First-principles data

crystal & space group & system & theory & remark & result & measured \\
\hline
rhombohedral Sb2Te3 & R-3m & - & r2SCAN+rVV10 & - & lattice constant a 4.286 Å; lattice constant c 30.93 Å & a = 4.25, c = 30.3 Å (tetradymite, 298 K) \\
orthorhombic Cd$_{4}$Zn$_{3}$Te$_{7}$ & Imm2 & neutral zinc vacancy (site 3 of 3), 28 atoms per supercell & LDA & doubtful & total magnetic moment per cell 0.250 μ_B; highest spin moment of any atom 0.070 μ_B & - \\
rhombohedral Ru$_{2}$Pt$_{3}$ & R-3m & - & HISS & - & N(E) within ~0.4 eV of E$_{F}$ 0.771 states/eV per atom & - \\
hexagonal ScRuGa & P-62m & neutral gallium vacancy (next to 6 Ru and 3 Sc), 27 atoms per supercell & HSE06 & - & N(E) within ~0.4 eV of E$_{F}$ 0.426 states/eV per atom & - \\
Ba2VSe4 & P21/m & - & PET-OMat-S (machine-learned potential) & - & ΔE$_{f}$ -1.46 eV per atom & - \\
triclinic Sb$_{2}$S$_{3}$ & P-1 & atomically thin sheet, 2 ML & HSE06+D3 & - & IP 6.08 eV & - \\
orthorhombic Co$_{2}$N(100) & Pnnm & thickness t = 4.2 Å & TASK & doubtful: the average over energy may be far from the value at the Fermi level itself, and can even change the other way & N(E) within ~0.2 eV of E$_{F}$ 0.922 states/eV per atom & - \\
orthorhombic SrSnS$_{2}$(100) & Pmn2$_{1}$ & thickness t = 10.4 Å & HSE06 & - & conduction band minimum below the vacuum level 3.04 eV & - \\
tetragonal Sc$_{4}$PdIn$_{3}$(110) & P4/mmm & thickness t = 4.6 Å & r2SCAN+D3(BJ) & - & N(E) within ~0.2 eV of E$_{F}$ 0.955 states/eV per atom & - \\
Hf2Zr5NbN8 & P2/m & neutral N vacancy (next to 2 Hf and 4 Zr), 32-atom cell, from the pure elements & BEEF-vdW & doubtful: it includes the strain energy of another functional's geometry & defect formation energy 3.15 eV & - \\
orthorhombic TaWSi & Pnma & neutral silicon vacancy, 24 atoms per supercell & HSE06 & - & N(E) within ~0.4 eV of E$_{F}$ 0.427 states/eV per atom & - \\
cubic MnRhNiGa & F-43m & neutral rhodium vacancy, 32 atoms per supercell & r2SCAN & - & N(E) within ~0.4 eV of E$_{F}$ 0.318 states/eV per atom; spin polarisation near the Fermi level 27.90 %; total magnetic moment per cell 37.57 μ_B; highest spin moment of any atom 3.918 μ_B & - \\
tetragonal CaZn$_{4}$Si$_{3}$ & P4/mmm & - & PBEsol & - & elastic stiffness c33 117.3 GPa; elastic stiffness c44 44.52 GPa; ν$_{H}$ 0.338 & - \\
orthorhombic CsCuSe$_{4}$ & P2$_{1}$2$_{1}$2$_{1}$ & neutral copper vacancy, 48 atoms per supercell & DD-r2SCANH & - & calculated widest DOS gap near the Fermi level E$_{F}$ 0.721 eV; highest spin moment of any atom 0.096 μ_B & - \\
TaNb3P4 & Cm & W substituting for Ta (site 2 of 2), 1 in 4 & SCAN+rVV10 & doubtful: it includes the strain energy of another functional's geometry & substitutional energy 1.19 eV & - \\
orthorhombic HfTiNi$_{2}$Si$_{2}$ & Pmn2$_{1}$ & neutral hafnium vacancy, vs. pure elements, 24 atoms/cell & SOGGA & doubtful: it includes the strain energy of another functional's geometry & defect formation energy 4.52 eV & - \\
monoclinic RbSb$_{2}$ & C2/m & - & PBEsol & - & lattice constant a 13.87 Å; unit-cell edge length b 4.170 Å; lattice constant c 8.476 Å; theoretical density 4.600 g/cm³; avg. NN distance r$_{NN}$ 3.150 Å; lattice angle β of the conventional cell 104.3 ° & a = 14.03, b = 4.14, c = 8.557 Å (single crystal, single-crystal X-ray diffraction, on the paper's own axes) \\
monoclinic Cu$_{2}$ZnSiS$_{3}$Se & Cm & - & PBEsol & - & volume per atom 18.3 Å³ per atom & - \\
TiCrIrZn & F-43m & - & MACE-MPA-0 (machine-learned potential) & - & polycrystalline P-wave velocity 5.456 km s⁻¹; v$_{t}$ (polycrystal) 2.794 km s⁻¹; Debye temperature (elastic) 384.7 K & - \\
HfNb5C3N3 & P3m1 & neutral C vacancy (site 3 of 3), 48-atom cell & HSE06 & - & N(E) within ~0.4 eV of E$_{F}$ 0.258 states/eV per atom & - \\
tetragonal Y$_{4}$N$_{3}$(100) & I4/mmm & thickness t = 4.9 Å & HSEsol & - & N(E) within ~0.2 eV of E$_{F}$ 0.593 states/eV per atom & - \\
cubic MnHfF$_{6}$ & Fm-3m & neutral hafnium on the manganese site, 32 atoms per supercell & r2SCAN+rVV10 & - & total magnetic moment per cell 16.96 μ_B; highest spin moment of any atom 4.434 μ_B & - \\
tetragonal Ba$_{2}$CuBiO$_{6}$ & I4/mmm & neutral bismuth vacancy, vs. pure elements, 40 atoms/cell & BLYP & doubtful: it includes the strain energy of another functional's geometry & defect formation energy 5.85 eV & - \\
orthorhombic CuMnZrS$_{4}$ & Imma & - & r2SCAN & - & N(E) within ~0.4 eV of E$_{F}$ 0.289 states/eV per atom; spin polarisation near the Fermi level 87.77 %; highest spin moment of any atom 3.969 μ_B & - \\
orthorhombic MgLa$_{4}$Zn$_{3}$ & Pmmm & calcium substitutional on lanthanum (next to 6 La, 2 Mg and 6 Zn), sublattice concentration 1/16 & r2SCAN & - & N(E) within ~0.4 eV of E$_{F}$ 0.919 states/eV per atom & - \\
orthorhombic Fe$_{3}$Co$_{3}$Ni$_{2}$ & Fmmm & - & MACE-MPA-0 (machine-learned potential) & - & bulk modulus K 168 GPa & - \\
trigonal NbW$_{2}$S$_{3}$Se$_{3}$ & P3m1 & - & r2SCAN+rVV10 & - & N(E) within ~0.4 eV of E$_{F}$ 0.254 states/eV per atom & - \\
monoclinic Ag$_{8}$AlGa$_{5}$ & Pm & - & r2SCAN & - & calculated electronic band gap 0.00 eV & - \\
tetragonal MoFeRh$_{14}$ & P4/mmm & neutral rhodium vacancy (site 1 of 5), 32 atoms per supercell & r2SCAN & - & average outward displacement of the defect's nearest neighbors -0.016 Å; largest atomic shift in the host crystal 0.035 Å & - \\
MgZnGa4O8 & R3m & neutral Ga vacancy (6-fold site), 56-atom cell, from the pure elements & r2SCAN & - & defect formation energy 9.42 eV & - \\
rhombohedral Sc$_{2}$C$_{3}$N$_{6}$ & R-3c & titanium substitutional on scandium, sublattice concentration 1/8 & HSE06 & doubtful & calculated widest DOS gap near the Fermi level E$_{F}$ 2.634 eV & - \\
AuN2Te & P-1 & - & OFR2 & - & conduction-band effective mass 0.77 m0 & - \\